Calculated properties

Compound, Symmetry, System, experiment, Functional, Remark, Result
Al4C2SSe, I-4, -, -, PET-OMAD-S (machine-learned potential), -, formation energy from the elements -0.5 eV/atom
PdPtSn2S8, P-1, -, -, HSE06+D3(BJ), -, computed E_gap 1.1 eV
hcp Co, -, +1% uniaxial strain along [1-100], -, EAM (force field), -, strain energy 0.780 meV atom⁻¹; tension-positive uniaxial stress 2.232 GPa
rhombohedral KNbO₃, "R3m, No. 160", -, -, mBEEF, -, computed E_gap 3.3 eV
Mg2La3Ag, P4/mmm, -, -, MS0, -, average volume per atom 30 Å^3/atom
Se1 Ta2, "P4/nmm, No. 129", +1% biaxial strain in the (001) plane, "unstrained Se1 Ta2 (P4/nmm): band gap 0 eV (a metal, no gap)", vdW-DF, -, computed E_gap 0.0 eV
CrCdInF6, P312, -, -, PET-OMat-S (machine-learned potential), without LO-TO splitting, highest phonon wavenumber at q = 0 (without LO–TO splitting) 471 cm^-1
BaMoPO6, P312, -, -, PBEsol+U, not the ground state, largest local spin magnetic moment μ_spin 0.955 μB
Cs3WO3F3, R3, -, -, mBEEF, -, average volume per atom 22 Å^3/atom
Ag2ZrF6, P-31m, -, -, DFT-PBEsol, without LO-TO splitting, highest phonon wavenumber at q = 0 (without LO–TO splitting) 574 cm^-1
In1 Pt2 Sb1 Ti2, "I4̄2d, No. 122", -, -, vdW-DF3-opt2, -, reciprocal of the direction-averaged inverse hole effective mass 0.787 m_0
Cd3Zn2Se3STe, Cm, -1% uniaxial strain along [010], -, Stillinger-Weber (force field), without LO-TO splitting, highest phonon wavenumber at q = 0 (without LO–TO splitting) 405 cm^-1
Mg1 Pb3 Sn2 Te6, "C2/m, No. 12", -, -, HISS, -, computed E_gap 1.0 eV
Al3 Bi3 Cd2 Te3 Zn1, "Cm, No. 8", -, -, DFT-r2SCAN, -, average bond length from Cd to its 4 closest atoms 2.854 Å; average bond length from Zn to its 4 closest atoms 2.691 Å
zinc blende HgS, -, +3.6% shear strain between [110] and [001], -, DFT-r2SCAN, -, strain energy 2.357 meV atom⁻¹; τ 0.816 GPa
F1 O2 Sb1, "Cc, No. 9", -, -, r2SCAN+D3(BJ), -, lowest optical phonon frequency at Γ (imaginary shown as negative) 174.4 cm^-1